Q: What does HSE06@PBE give for ordered W0.5Mo0.5O3 (Cmm2) (initial structure: Cmm2, variant 2) (remark: doubtful: a label or description may not fit the structure that was computed)?
A: The calculated band gap is 2.75 eV.

Q: What does HSE06@PBE give for ordered NaGa0.5Al0.5O2 (C2/m)?
A: The calculated band gap is 5.54 eV.

Q: What does PBE give for RbO3Br (R3m)?
A: The lowest optical phonon at the zone centre (negative if imaginary) is 64.34 cm⁻¹, the mean electronic relative permittivity is 2.687, the long-wavelength refractive index (mean over directions) is 1.639 and the birefringence (extraordinary less ordinary index) is -0.142.

Task: estimate the PET-OMat-S (machine-learned potential) result for hcp La (P63/mmc) (+1.6% biaxial strain in the (0001) plane).
Answer: volume 38.4 Å³/atom
Experiment gives unstrained La (Fm-3m) a volume of 37.13 Å³/atom (diffraction).

Q: What does PBEsol give for Sc2InAl3Mg3O12 (Cm)?
A: The energy of formation is -2.96 eV/atom.

Q: What does PBEsol give for SnO2 (Fd-3m)?
A: The volume is 28.8 Å³/atom.
Measurements on SnO2 (P42/mnm) find a volume of 11.92 Å³/atom (diffraction).

Task: estimate the HSE06@PBE result for ordered Sn0.25Si0.75O2 (C2) ((001) plane strained biaxially by -3.6%, remaining dimensions unchanged).
Answer: calculated smallest direct gap 5.350 eV

Q: What does r2SCAN+D3(BJ) give for WSSe (P-6m2)?
A: The energy of formation is -0.80 eV/atom.

Q: What does PBEsol give for Ti4IrCu3 (P4/mmm)?
A: The lattice constant a is 6.182 Å, the lattice constant c is 2.958 Å, the density is 8.438 g/cm³ and the mean distance to the nearest neighbour is 2.635 Å.

Q: What does PW91 give for 4H-SiC?
A: The calculated smallest direct gap is 3.378 eV.
Experimentally, SiC (cubic, F-43m) has a smallest direct gap of 6.0 eV (300 K).

Q: What does PBE give for ordered Sn0.5Ge0.5O2 (F-43m)?
A: The mean electron mass is 0.27 m_e.

Task: estimate the PW91 result for La2TiRuO6 (P4/mmm) (remark: doubtful: it includes the strain energy of another functional's geometry).
Answer: energy of formation -2.86 eV/atom